Calculated properties

DFT (r2SCAN) gives La2S5ScZn (Cmc21) an atomic volume of 21.6 A^3/atom.
DFT (r2SCAN) predicts that Ag3AlF6 (P21/c) has an atomic volume of 13.2 A^3/atom.
DFT (r2SCAN) predicts that MgPd2Si2 (Fmmm) has an atomic volume of 16.3 A^3/atom.
r2SCAN+rVV10 predicts that Cl6Ge2LiRb (C2/c) has an atomic volume of 26.8 A^3/atom.
DFT (r2SCAN) gives Ag2BaMgZn (Imm2) an atomic volume of 24.6 A^3/atom.
DFT (r2SCAN) gives O12Os3PaRb2 (C2) an atomic volume of 15.7 A^3/atom.
r2SCAN+rVV10 predicts that C22H12N2 (P21/c) has an atomic volume of 9.8 A^3/atom.
DFT (r2SCAN) gives Hf2Co5GaB2 (P4/mbm) an atomic volume of 11.2 A^3/atom.
DFT (r2SCAN) gives Au2InLa3Mg3 (P-62m) an atomic volume of 26.1 A^3/atom.
DFT (r2SCAN) gives LaIn6Bi (Cmmm) an atomic volume of 28.0 A^3/atom.
DFT (r2SCAN) gives AlInY2 (P4/mmm) an atomic volume of 25.0 A^3/atom.
DFT (r2SCAN) gives GaPt2 (Pmma) an atomic volume of 14.9 A^3/atom. Experiment gives it a volume of 14.74 Å³/atom (diffraction).